At the DFT (LDA) level, ZnGeO₂ (P4mm) (on the lattice of PtGeO2) (remark: doubtful) shows a directionally averaged hole effective mass (harmonic mean) of 0.663 m₀.
According to DFT-r2SCAN, Sr₃Nb₂S₇ (C2/m) (at 0.5 GPa) has a calculated energy gap of 0.00 eV.
At the DFT (LDA) level, zirconium diphosphide (ZrP₂) (P6/mmm) (remark: doubtful) shows a Fermi velocity averaged over the Fermi surface of 6.589 10⁵ m/s.
At the DFT-PBEsol level, Ga₃AlN₄ (R3̄m) shows a polycrystalline shear modulus in the Voigt-Reuss-Hill approximation of 166.0 GPa, a Young's modulus E in the Hill approximation of 404.8 GPa, a stiffness matrix element C11 of 510.1 GPa, a stiffness matrix element C12 of 127.3 GPa and a stiffness matrix element C13 of 83.72 GPa.
According to PBE+D3(BJ), TaTe2 (Cmce) (on the lattice of ReTe2) has a calculated energy gap of 0.00 eV. When unstrained TaTe2 (C2/m) is measured, the band gap is 0 eV (metallic, no gap).
At the DFT-PBEsol level, silicon carbide (SiC) (P6̄m2) shows a bulk modulus K of 200 GPa. In the lab, SiC (β (cubic), F-43m) shows a bulk modulus of 224 GPa.
According to DFT-PBEsol, InSbSeTe₂ (Imm2) (+2.4% biaxial strain in the (001) plane) has a longest In–neighbour distance in the first coordination sphere of 3.179 Å and a strain component in the direction normal to (001) of -2.186 %.
At the SevenNet-l3i5 (machine-learned potential) level, SnTiO₂ (R3̄m) shows a lowest optical phonon frequency at Γ (imaginary shown as negative) of -158.9 cm-1.
At the PBE+D3(BJ) level, SnBi2S6 (R3) shows a formation energy from the elements of -0.19 eV/atom.
At the DFT-r2SCAN level, HfZrGe₂O₈ (I4̄) (-3% biaxial strain in the (001) plane) shows a mean atomic volume of 10.0 Å³/atom.
At the optB88-vdW level, PtAgCuAl (Pmmm) (+1.6% uniaxial strain along [010]) shows a mean atomic volume of 14.8 Å³/atom.
According to DFT-PBE, BiGa₂AlP₄ (Pm) has a formation energy from the elements of -0.19 eV/atom.